Computed values

Within PBE, CsY2CuS4 [Cmcm] (remark: doubtful) is found to have a hole effective mass mh* harmonically averaged over directions of 0.696 m_e.
Within LDA, ordered InAs0.5Sb0.5 [P3m1] is found to have a formation energy from the elements of -0.13 eV per atom.
Within PBE, a sheet of NiBr2 (-1% uniaxial strain in its plane, at right angles to a shortest lattice vector) is found to have a maximum local spin moment of 1.397 μ_B, a strain energy per atom of 0.517 meV/atom and a uniaxial membrane stress (negative in compression) of -0.441 N/m.
Within PBEsol, a freestanding sheet of ordered ZrS0.5Se1.5 is found to have a theoretical smallest valence-to-conduction band gap at the same k-point of 0.579 eV.
Cd3SSeTe [P3m1] (+3% biaxial strain in the (0001) plane, other dimensions held) was studied in PBEsol (remark: without LO-TO splitting), where its highest phonon wavenumber at q = 0 (without LO–TO splitting) equals 252 cm-1.
Within PBE, GdN [Fm-3m] is found to have a cell volume per atom of 15.5 Å^3/atom. Measurements on it find a volume of 15.62 Å³/atom (diffraction).
Within WC, BST50 (BaSrTi2O6) [Fm-3m] is found to have a formation energy from the elements of -3.21 eV per atom.
Within PBEsol, HfW2Mo3N6 [P-3m1] (under an applied pressure of 6 GPa) is found to have a density of states within about 0.4 eV of the Fermi energy of 0.384 states/eV per atom.
Within PET-OMat-S (machine-learned potential), Cd6S3SeTe2 [P3m1] is found to have a compression modulus of 43 GPa.
ZrVP [Pnma] (-1% biaxial strain in the (100) plane) was studied in r2SCAN, where its lattice parameter along the a axis equals 6.658 Å, its b-axis length equals 3.480 Å, its c equals 7.817 Å, its mass per unit volume equals 6.349 g/cc, its avg. NN distance rNN equals 2.504 Å and its min. V–1NN distance equals 2.424 Å. In experiments on ZrVP (Pnma), a = 6.602, b = 3.538, c = 7.908 Å (diffraction, on the paper's own axes).
Within SevenNet-l3i5 (machine-learned potential), In3Ga2As2Sb3 [Cm] (uniaxial [100] strain of -0.75%) is found to have a cell volume per atom of 30.9 Å^3/atom.
CaCl2-type platinum dioxide was studied in PBE, where its lattice parameter along the a axis equals 4.546 Å, its b-axis length equals 4.595 Å, its c equals 3.181 Å, its mass per unit volume equals 11.35 g/cc, its avg. NN distance rNN equals 2.030 Å and its min. Pt–1NN distance equals 2.030 Å. Experiment gives PtO2 (Pnnm) a = 4.484, b = 4.539, c = 3.136 Å (experimental value quoted from Range et al. 1987, on the paper's own axes). Experiment gives PtO2 (P-3m1) a density of 10.2 g/cm³.
Ga3Al2PAs4 [R3m] was studied in HSE06, where its theoretical smallest valence-to-conduction band gap at the same k-point equals 1.733 eV.
V4AuO10 [C2/m] was studied in r2SCAN, where its net magnetization equals 0.07 Bohr magnetons per atom.
Ga2Al3P4As [R3m] (lattice parameters set to In2Al3P4As values) was studied in revTPSS, where its me* equals 0.12 m_e.
Within PBE, Ba2BiSbO6 [Fm-3m] (ε_biax = +2.4% in the (001) plane) is found to have a hole effective mass mh* harmonically averaged over directions of 0.657 m_e, a strain energy per atom of 13.41 meV/atom and an average of the two in-plane principal stresses (tension taken as positive) of 5.476 GPa.